{"compound": "Y4CoGe8", "space_group": "Pmm2", "method": "DFT-r2SCAN", "heat of formation [eV per atom]": -0.65}
{"compound": "A15 Nb3Al", "method": "DFT (LDA)", "heat of formation [eV per atom]": -0.18, "experiment": "formation enthalpy = -77 kJ/mol (powder, 298 K, Knudsen effusion vapour pressure)"}
{"compound": "Bi4Sb3Te", "space_group": "Pm", "method": "r²SCAN+rVV10", "heat of formation [eV per atom]": -0.01}
{"compound": "Mg3ZnTe4", "space_group": "P-43m", "method": "r²SCAN+rVV10", "heat of formation [eV per atom]": -0.89}
{"compound": "Tl2Cu2SnTe4", "space_group": "Fmm2", "method": "r²SCAN+rVV10", "heat of formation [eV per atom]": -0.22}
{"compound": "GaTaBr8", "space_group": "Cmcm", "method": "DFT-r2SCAN", "heat of formation [eV per atom]": -1.03}
{"compound": "zinc-blende Sn0.5Ge0.5", "method": "DFT-r2SCAN", "heat of formation [eV per atom]": 0.03}
{"compound": "CaCd7Te8", "space_group": "F-43m", "method": "r²SCAN+rVV10", "heat of formation [eV per atom]": -0.63}
{"compound": "B2S2O9", "space_group": "C2", "method": "HSE06+D3", "heat of formation [eV per atom]": -1.72}
{"compound": "Ba2TiOF6", "space_group": "Cc", "method": "r²SCAN+U+rVV10", "heat of formation [eV per atom]": -3.99}
{"compound": "Y4CuS3", "space_group": "Pm-3m", "method": "DFT-HSE06", "heat of formation [eV per atom]": -1.65}
{"compound": "La3Se4", "space_group": "I-43d", "method": "DFT-PBEsol", "heat of formation [eV per atom]": -2.05, "experiment": "formation enthalpy = -1340 kJ/mol, or -1.984 eV/atom (298 K)"}
{"compound": "Hg4OS3", "space_group": "P-43m", "method": "DFT-r2SCAN", "heat of formation [eV per atom]": -0.18}
{"compound": "La3Ga5O12", "space_group": "Ia-3d", "method": "DFT-HSE06", "heat of formation [eV per atom]": -2.61}
{"compound": "Ag4SnSe5", "space_group": "I4/m", "method": "optB86b-vdW", "heat of formation [eV per atom]": -0.13}
{"compound": "t-ZrO2", "method": "PBE0", "heat of formation [eV per atom]": -3.58, "experiment": "ZrO2 (phase not stated): formation enthalpy = -1100.6 kJ/mol, or -3.8023 eV/atom (298 K)"}
{"compound": "Ga2AlN3", "space_group": "Cmc21", "method": "r²SCAN+D4", "heat of formation [eV per atom]": -1.03}
{"compound": "Ca2P2Se6", "space_group": "P21/c", "method": "r²SCAN+rVV10", "heat of formation [eV per atom]": -1.06}
{"compound": "Mg4In2N", "space_group": "I41/amd", "method": "r²SCAN+rVV10", "heat of formation [eV per atom]": -0.42}
{"compound": "BaAg2Zn3", "space_group": "P6/mmm", "method": "DFT-r2SCAN", "heat of formation [eV per atom]": -0.17}
{"compound": "Au2(SeO3)2(SeO4)", "space_group": "Cmc21", "method": "r²SCAN+rVV10", "heat of formation [eV per atom]": -0.53}
{"compound": "K2CoO2", "space_group": "P21/c", "method": "r²SCAN+U", "heat of formation [eV per atom]": -1.36}
{"compound": "TiNb3O6", "space_group": "R-3", "method": "r²SCAN+U+rVV10", "heat of formation [eV per atom]": -2.82}
{"compound": "Bi4TeSe2", "space_group": "R-3m", "method": "r²SCAN+D4", "heat of formation [eV per atom]": -0.25}
{"compound": "yavapaiite-type BaSn(PO4)2", "method": "DFT-r2SCAN", "heat of formation [eV per atom]": -2.59}
{"compound": "Tl2Hg3Te4", "space_group": "C2/c", "method": "r²SCAN+rVV10", "heat of formation [eV per atom]": -0.24}
{"compound": "InSiS3", "space_group": "R-3", "method": "r²SCAN+rVV10", "heat of formation [eV per atom]": -0.74}
{"compound": "ZrNi2Zn3", "space_group": "Imm2", "method": "DFT-r2SCAN", "heat of formation [eV per atom]": -0.34}
{"compound": "rhombohedral perovskite PrAlO3", "method": "r²SCAN+rVV10", "heat of formation [eV per atom]": -3.65}
{"compound": "EuAl2S4", "space_group": "Cccm", "method": "DFT-r2SCAN", "heat of formation [eV per atom]": -1.66}
{"compound": "ordered BaGe0.5Si1.5O5", "space_group": "P21", "method": "DFT-r2SCAN", "heat of formation [eV per atom]": -2.93}
{"compound": "Ni5Ru2", "space_group": "C2/c", "method": "DFT-r2SCAN", "heat of formation [eV per atom]": 0.13}